DFT results

## C₂Br₄ (space group P2₁/c), P = 2 GPa
rev-vdW-DF2 results
mean atomic volume: 22.9 Å³ per atom

## Sr4PBiSe (space group I4mm)
DFT (r2SCAN) results
formation energy: -1.24 eV per atom

## C12H24MnN6O2S4 (space group P21/c), at 2 GPa
r2SCAN+D3(BJ) results
mean atomic volume: 9.3 Å³ per atom
experiment: C12H24MnN6O2S4 (P21/c) at ambient pressure: volume 10.80 Å³/atom (200 K, diffraction)

## TaV2C (space group Cmcm)
DFT-PBEsol results
mean atomic volume: 11.6 Å³ per atom

## W₂CoPt₄Cu (space group P4/mmm)
DFT (r2SCAN) results
mean atomic volume: 14.5 Å³ per atom

## NaVN₂ (space group Fd-3m)
DFT-PBEsol results
crystal density: 2.483 g/cm3
avg. NN distance r_NN: 2.173 Å
a-axis lattice constant: 8.170 Å
avg. NN distance at the Na site (20 neighbors): 3.447 Å

## Pt4Ni3Sn (space group I4/mmm), spins ferromagnetic
DFT-PBEsol results
mean atomic volume: 13.9 Å³ per atom

## Nb₄Mo (space group I4/m)
MS2 results
D(E) averaged from about 0.2 eV below to about 0.2 eV above E_F: 1.157 states/eV per atom

## CsMoTeO6 (space group P312)
SOGGA results
D(E) averaged from about 0.2 eV below to about 0.2 eV above E_F: 0.182 states/eV per atom

## Hf₃PtSe₈ (space group P-3m1)
DFT (LDA) results
remark: doubtful: it includes the strain energy of another functional's geometry
formation energy: -1.10 eV per atom

## Co2NiGa3 (space group P4/mmm), -1% biaxial strain in the (001) plane
DFT-PBEsol results
theoretical band gap E_g: 0.00 eV

## MnFeSn (space group Pnma)
DFT (r2SCAN) results
D(E) averaged from about 0.4 eV below to about 0.4 eV above E_F: 0.456 states/eV per atom
spin polarization near E_F: -39.79 %
largest single-site spin moment (m_max): 3.766 Bohr magnetons

## Hf₃Ru₄Zn (space group R-3m)
r2SCAN+D3(BJ)-ATM results
D(E) averaged from about 0.2 eV below to about 0.2 eV above E_F: 0.467 states/eV per atom

## Zr₃TaSi₄C₈ (space group P1)
WC results
remark: doubtful: it includes the strain energy of another functional's geometry
formation energy: -0.08 eV per atom

## BaPbMnO₄ (space group I4mm)
DFT (r2SCAN) results
formation energy: -2.11 eV per atom

## TiTa₄Fe₅ (space group P4/mmm), (001) in-plane biaxial strain of +1.2%
DFT-PBEsol results
largest single-site spin moment (m_max): 1.140 Bohr magnetons
average in-plane normal stress (+ tensile, − compressive): 3.900 GPa

## Sc2Ge2S7 (space group C2/m)
MACE-MPA-0 (machine-learned potential) results
mean atomic volume: 24.0 Å³ per atom

## Ge₃C₂ (space group I-4m2), P = 4 GPa
GFN1-xTB (tight binding) results
D(E) averaged from about 0.2 eV below to about 0.2 eV above E_F: 0.306 states/eV per atom

## CuAu-ordered In₀.₅Ga₀.₅P, (001) in-plane biaxial strain of +2.4%
PBE0@PBE results
theoretical direct gap E_g,dir: 2.213 eV
experiment: unstrained In0.5Ga0.5P (alloy, F-43m): band gap 1.9 eV (298 K, direct, random alloy (disordered Ga/In))

## Ga₃Al₄As₄Sb₃ (space group R3m)
MACE-MPA-0 (machine-learned potential) results
remark: without LO-TO splitting
highest Γ-point phonon frequency: 323 cm-1

## Ti3O (space group R32)
DFT (r2SCAN) results
D(E) averaged from about 0.4 eV below to about 0.4 eV above E_F: 0.679 states/eV per atom

## NaMg₂AlSeS₃ (space group Cm), under biaxial strain of +2% in the (010) plane, other dimensions fixed
DFT-PBEsol results
electron band mass: 0.25 m₀

## RhGa (space group P2₁3), (001) in-plane biaxial strain of -1%
PET-MAD-S 1.6 (machine-learned potential) results
mean atomic volume: 13.9 Å³ per atom
experiment: unstrained RhGa (Pm-3m): volume 13.55 Å³/atom (diffraction)

## PbCrF₄ (space group C2/m)
hybrid DFT (HSE06) results
hole effective mass (harmonic mean over directions): 4.375 m₀
largest single-site spin moment (m_max): 3.715 Bohr magnetons